Computed values

hexagonal La2O3 (P-3m1), -1% uniaxial strain along [0001] by DFT (PBE) -> softest optical mode frequency at q = 0 (negative if unstable) 99.09 1/cm, ε∞ (isotropic average) 4.773, isotropically averaged refractive index n(λ → ∞) 2.185, birefringence Δn (ne − no) -0.022 [experimental value: unstrained La2O3 (P-3m1): electronic permittivity = 4 (from refractive index squared), refractive index = 2.03 (at 589 nm)]
monoclinic ordered Mg0.75Cd0.25O (Cm), at 6 GPa by GLLB-SC -> conduction-band effective mass 0.42 m_e
trigonal Cu2ScAlO4 (P-3m1) by GW (G₀W₀@PBE) -> computed minimum direct band gap 3.523 eV
cubic TiMoCoAl (F-43m) by RPBE -> net magnetization 0.75 μB/atom
monoclinic Ag2Cu3AuSn2 (Pm), -0.5% isotropic strain within the (001) plane by DFT (PBE) -> density of states within about 0.2 eV of the Fermi energy 0.283 states/eV per atom, E(ε) − E(0) 0.369 meV per atom, avg. in-plane stress (+ = tension) -0.662 GPa
rhombohedral GeSe (R3m) by PET-OMat-S (machine-learned potential) -> volume 23.9 A^3/atom [experimental value: GeSe (Pnma): volume = 22.91 Å³/atom (diffraction)]
hexagonal Zr2V3Pb4 (P63/mcm) by DFT (PBE) -> net magnetization 0.00 μB/atom
rock-salt BaSe (Fm-3m) by DFT (PBE) -> static dielectric constant κ 14.2 [experimental value: static permittivity = 10.7]